NbTiCoSi2 in I-4m2 by PET-OMat-S (machine-learned potential) => bulk modulus 170 GPa
V₂CoNiSi₈ in No. 160, biaxially strained by +2% in the (0001) plane by DFT-PBEsol => density of states within about 0.4 eV of the Fermi level 0.488 states/eV per atom
Sr₂HfRuO₆ in No. 123, biaxially strained by +1.5% in the (110) plane by SevenNet-l3i5 (machine-learned potential) => volume 13.6 Å³/atom
ordered Mg₀.₂Zn₀.₈O in No. 119 by SevenNet-0 (machine-learned potential) => lowest optical phonon at the zone centre (negative if imaginary) 87.44 cm⁻¹
Mn₃FeP₄ in No. 6, biaxially strained by -0.75% in the (010) plane by DFT-PBE => density of states within about 0.2 eV of the Fermi level 0.598 states/eV per atom, spin polarisation near the Fermi level -55.00 %, largest spin moment on one atom 1.475 μB, energy relative to the unstrained cell 1.492 meV/atom, mean in-plane stress, positive in tension -2.755 GPa
cubic SrTiO₃, optimized from Pm-3m input geometry by DFT-HSE06 => calculated smallest direct gap 3.673 eV; vs measured: smallest direct gap = 3.77 eV (cubic perovskite, single crystal, 300 K, spectroscopic ellipsometry)
InGaSSe, sheet, +1% biaxial strain in its plane by DFT (LDA) => mean electron effective mass 0.19 m_e
La₂TiAl₃O₉ in No. 65 by MACE-MPA-0 (machine-learned potential) => volume 10.6 Å³/atom